Q: What does DFT-PBE give for HfWCAl (No. 160) (remark: doubtful: it includes the strain energy of another functional's geometry)?
A: The formation energy from the elements is -0.4 eV/atom.

Q: What does WC give for TiVSi4 (P21/m)?
A: The density of states within about 0.4 eV of the Fermi energy is 0.507 states/eV per atom.

Measurements on unstrained Mg3As2 (Pn-3m) find a volume of 22.70 Å³/atom (diffraction).
Q: What does revTPSS give for beta-Mg$_{3}$As$_{2}$ (under biaxial strain of -1% in the (10$\bar{1}$0) plane)?
A: The volume per atom is 21 Å3/atom.

Task: estimate the DFT-r2SCAN result for YZnSi (P-62m) (remark: doubtful: it includes the strain energy of another functional's geometry).
Answer: formation energy from the elements -0.6 eV/atom

Q: What does PET-MAD-S 1.6 (machine-learned potential) give for ZrMoCS (No. 187) (0% unlike-species pairs, P$\bar{6}$m2 ordering)?
A: The formation energy from the elements is -0.9 eV/atom.

Q: What does DFT-PBE give for ZrSi$_{2}$N$_{4}$ (No. 6) (remark: doubtful: the k-points may have missed a band edge, or a crossing of bands)?
A: The CBM effective mass is 1.08 m_e.

Q: What does MACE-MPA-0 (machine-learned potential) give for HfVN2 (P4/mmm)?
A: The lowest q = 0 optical phonon frequency ν$_{opt}$ (minus sign if imaginary) is 85.50 cm^-1.

Q: What does DFT-PBEsol give for zeta′-Au$_{5}$Sn?
A: The density of states within about 0.2 eV of the Fermi energy is 0.271 states/eV per atom.

Q: What does WC give for Li4NCl (R-3m) (-3% biaxial strain in the (0001) plane) (remark: doubtful)?
A: The harmonic mean of the directional hole effective masses is 0.989 m_e.

Task: estimate the DFT-PBEsol result for LiAuCuGa (F-43m).
Answer: density 10.16 g/cc, average nearest-neighbor distance 2.616 angstrom, lattice parameter a 6.040 angstrom and average nearest-neighbor distance at the 8-coordinate Ga site 2.616 angstrom

Q: What does DFT (LDA) give for defect chalcopyrite ZnGa$_{2}$Se$_{4}$ (No. 82) (under biaxial strain of +1% in the (001) plane)?
A: The harmonic mean of the directional hole effective masses is 0.262 m_e, the E$_{strained}$ − E$_{unstrained}$ is 0.946 meV atom⁻¹ and the mean in-plane normal stress in the tension-positive convention is 0.647 GPa.

Q: What does DFT-PBEsol give for InGa$_{2}$Sb$_{3}$ (No. 186)?
A: The bulk modulus B$_{0}$ is 47 GPa.